Task: estimate the DFT-PBE result for beta-N$_{4}$Si$_{3}$ (+0.5% equibiaxial strain in (0001)).
Answer: cell volume per atom 10.7 Å³ per atom
Experimentally, unstrained N4Si3 (P63/m) has a volume of 10.40 Å³/atom (295 K, diffraction).

Task: estimate the DFT-r2SCAN result for FeB2 in Pnma (-2% biaxial strain in the (010) plane).
Answer: cell volume per atom 6.9 Å³ per atom
Measurements on unstrained FeB2 (P6/mmm) find a volume of 8.12 Å³/atom (diffraction).

Q: What does PET-OMAD-S+D3(BJ) (machine-learned potential) give for Sc5AlN6 in C2/m?
A: The ΔH$_{f}$ is -2.06 eV atom⁻¹.

Task: estimate the WC result for tetragonal BaP$_{2}$Pd$_{2}$ in P4/mmm (remark: doubtful).
Answer: electronic density of states near the Fermi level (within about 0.2 eV) 0.367 states/eV per atom

Q: What does DFT-r2SCAN give for rhombohedral CdMg$_{4}$S$_{5}$ in R3m?
A: The computed band gap is 2.90 eV.

Task: estimate the DFT-PBE result for Na2MgC2O6 in R-3 (remark: without LO-TO splitting).
Answer: highest optical phonon frequency at Γ 1405 cm⁻¹

Q: What does PBE+D3(BJ) give for VSnSe4 in P-3m1 (spins alternating (10-10) planes)?
A: The density is 6.029 g/cm^3 and the mean nearest-neighbour distance is 2.606 Å.

Q: What does DFT-PBE give for Ta3Al5 in Pmmm (+1.2% biaxial strain in the (010) plane)?
A: The cell volume per atom is 16.6 Å³ per atom.